Simulation summary

r2SCAN gives orthorhombic Tm-Zn compound TmZn3 (Pnma, #62) an incompressibility of 86 GPa.

PET-OMAD, quasi-harmonic to first order (on a structure that the potential relaxed and DFT didn't) gives cubic Zr-Ag-Al compound ZrAgAl (F-43m, #216) a MLIP-predicted CLTE at T = 300 K, averaged over the three axes of 9.0 ×10⁻⁶ K⁻¹, an average linear CTE (300–1000 K, MLIP) of 9.5 ×10⁻⁶ K⁻¹, an average Grüneisen parameter at 300 K from a machine-learning potential of 1.51, an axial thermal expansivity along a at T = 300 K using a machine-learned force field of 9.0 ×10⁻⁶ K⁻¹, a b-axis CTE at 300 K (ML potential) of 9.0 ×10⁻⁶ K⁻¹ and an α_c (300 K, MLIP) of 9.0 ×10⁻⁶ K⁻¹.

r2SCAN predicts that HfTiRu2 (Fm-3m) has a formation enthalpy of -0.82 eV per atom.

In the lab, Cs2HgO2 (I4/mmm) shows a volume of 27.46 Å³/atom (diffraction). r2SCAN+rVV10 predicts that tetragonal cesium mercury oxide Cs2HgO2 (I4/mmm, #139) has a cell volume per atom of 27.4 A^3/atom.

r2SCAN gives tetragonal ordered Mg0.4Zn0.6Se (I-4m2, #119) a ρ of 4.40 g cm⁻³, a signed distance to the hull of all other phases (positive above) of 16 meV atom⁻¹ and an energy of cohesion of 3.13 eV per atom.

optB86b-vdW predicts that AuGeAs (Cc) has a cell volume per atom of 21.7 A^3/atom.

r2SCAN predicts that triclinic VWO5(OH) (P1, #1) has a magnetization M of 0.00 μB/atom.

r2SCAN+rVV10 gives tetragonal Na-Cd-Sn compound Na2CdSn (P4/nmm, #129) a magnetization M of 0.00 μB/atom.